Experiment gives undoped RbH (Fm-3m) a band gap of 4.91 eV (powder, optical transmission). Within hybrid DFT (HSE06), the Cs_Rb defect in B2 RbH (1 of 16 replaced) is found to have a calculated widest gap near the Fermi level of 3.200 eV and a calculated gap between filled and empty levels of 3.200 eV.
The Rb_Ba defect (12-fold site) in rhombohedral Ba8Sr6Ir (R-3) (1 of 16 replaced) was studied in OFR2 (remark: doubtful: it includes the strain energy of another functional's geometry), where its substitution energy equals 0.32 eV.
orthorhombic Hf2Zr2CN (100) (Cmmm) (thickness t = 15.1 Å) was studied in DFT (r2SCAN), where its surface energy equals 2.18 J/m².
trigonal Pd2Ag7 (10-10) (P-31m) (thickness t = 12.8 Å) was studied in DFT-PBEsol, where its surface energy equals 1.40 J/m².
Within DFT (r2SCAN), rhombohedral Sc4RhPd2Ga (10-10) (R-3m) (thickness t = 4.0 Å) is found to have a density of states within about 0.2 eV of the Fermi level of 0.670 states/eV per atom.
The neutral V_Al defect (next to 1 As and 3 Sb) in trigonal In3Al3As5Sb (P3m1) (relative to the pure elements, supercell of 36 atoms) was studied in PET-OMat-S (machine-learned potential), where its formation energy equals 2.32 eV.
Within rVV10, RhCu (I41/amd) is found to have a density of states within about 0.2 eV of the Fermi level of 1.345 states/eV per atom and a mean Fermi velocity of 2.202 10⁵ m/s.
A neutral Mo-on-Os antisite in LiMoOsAl (F-43m) (32-atom cell) was studied in hybrid DFT (HSE06), where its density of states within about 0.4 eV of the Fermi level equals 0.300 states/eV per atom.
orthorhombic Ba2GaSe (Cmcm) was studied in PET-OMAD-S (machine-learned potential), where its lowest optical phonon at the zone centre (negative if imaginary) equals 23.59 cm⁻¹.
Within PET-OMat-S (machine-learned potential), a neutral Ir vacancy in LaIr2GeSi (I4mm) (25-atom cell, from the pure elements) is found to have a formation energy of 1.75 eV.
When FeSi2 (Cmce) is measured, the formation enthalpy is -81.17 kJ/mol. beta-FeSi2 was studied in AM05 (remark: doubtful: it includes the strain energy of another functional's geometry), where its formation energy equals -0.57 eV per atom.
tetragonal Zr4ZnGa (101) (P4/mcc) (thickness t = 6.1 Å) was studied in DFT (r2SCAN), where its surface energy equals 1.75 J/m².